Co1 Rh1 in P4/mmm, #123, at a pressure of 6 GPa | DFT-PBE | net magnetization 0.93 Bohr magnetons per atom
Mo3 N4 Zr1 in P2/m, #10 | DFT-r2SCAN | calculated density 8.572 g/cc | mean nearest-neighbour (NN) spacing 2.186 Å | lattice constant a 5.009 Å | cell length b 2.928 Å | c 5.748 Å | β (conventional cell) 90.16 deg
sinoite (Si2N2O), +1% uniaxial strain parallel to [100] | DFT-PBE | lattice constant a 9.055 Å | cell length b 5.530 Å | c 4.889 Å | calculated density 2.718 g/cc | mean nearest-neighbour (NN) spacing 1.680 Å | shortest Si–X distance (X in the first shell) 1.644 Å [experimental value: Si2N2O (Cmc21): a = 8.843, b = 5.473, c = 4.835 Å (on the paper's own axes); unstrained Si2N2O (sinoite, Cmc21): density = 2.84 g/cm³]
EuPdCdIn in F-43m | DFT-PBEsol | net magnetization 1.72 Bohr magnetons per atom
Ga1 In2 P3 in Imm2, #44 | MACE-MPA-0 (machine-learned potential) | enthalpy of formation -0.28 eV atom⁻¹
Fe5 Ni3 in Cmmm, #65, -2.4% biaxial strain parallel to (100) | optB88-vdW | net magnetization 1.16 Bohr magnetons per atom [experimental value: unstrained Fe0.625Ni0.375 (alloy): saturation moment per atom = 1.914 μB (2 K, mean moment, mainly fcc)]
Hf3 O8 Ti1 in P2/m, #10, at a pressure of 3 GPa | DFT-PBE | atomic volume 12.0 Å^3/atom
Al1 Sb1 V6 in Pm-3, #200 | DFT-PBEsol | enthalpy of formation -0.14 eV atom⁻¹
Hf2 Mg1 O5 in Cmcm, #63, -2.4% uniaxial deformation along [010], cell otherwise fixed | DFT-r2SCAN | strain energy 7.319 meV/atom | uniaxial stress σ (positive in tension) -7.205 GPa
Co1 Cu3 in Pmmm, #47, +3% biaxial strain parallel to (001) | DFT-PBE | net magnetization 0.38 Bohr magnetons per atom
Cd4S3Se in P3m1, -1.5% biaxial strain in the (0001) plane | PBE+D3(BJ) | orientationally averaged effective hole mass (harmonic average) 0.321 m_0 | strain energy 3.451 meV/atom | mean in-plane stress σ∥ (positive = tensile) -1.341 GPa
Ge1 O6 Si2 in C222, #21, -0.8% uniaxial strain parallel to [001] | GLLB-SC | calculated bandgap energy 7.83 eV
Co1 Ni3 Si8 in Pmmm, #47, [001]–[100] shear strain: +3.38% | PET-OMat-S (machine-learned potential) | strain energy 1.473 meV/atom | shear stress 1.054 GPa
Mo2 Nb1 W1 in P2/m, #10, +2% biaxial strain parallel to (001) | DFT-PBE | calculated bandgap energy 0.00 eV
Al1 Ga2 In3 N6 in P31m, #157 | DFT-PBE | calculated bandgap energy 0.45 eV
litharge (PbO) | DFT-HSE06 | calculated Eg (direct) 3.245 eV [experimental value: smallest direct gap = 2.84 eV (300 K, optical absorption)]
Ge1 N8 Si5 in Pm, #6, -2% biaxial strain parallel to (001) | DFT-PBEsol | calculated bandgap energy 4.10 eV
Cd2 S1 Se1 in P3m1, #156, -2.4% biaxial strain parallel to (0001) | PBE+D3(BJ) | calculated Eg (direct) 0.647 eV
Al1 Ga1 Sb2 in Cm, #8 | MACE-MPA-0 (machine-learned potential) | lowest ω_opt(Γ) (< 0 if imaginary) 42.65 cm^-1
Nb1 O8 Zr3 in Pmmm, #47 | DFT-PBEsol | atomic volume 10.7 Å^3/atom
ZrCo6Ge6 in P6/mmm, +3% biaxial strain in the (0001) plane | DFT-PBE | calculated bandgap energy 0.00 eV
Si1 Sn1 in R3m, #160, -1% biaxial strain parallel to (0001) | DFT-PBE | atomic volume 27.8 Å^3/atom
C1 Ta1 W1 in P3m1, #156 | LAK | atomic volume 13.3 Å^3/atom
LiBaLaTeO6 in F-43m, at 8 GPa | mBJ | calculated bandgap energy 3.57 eV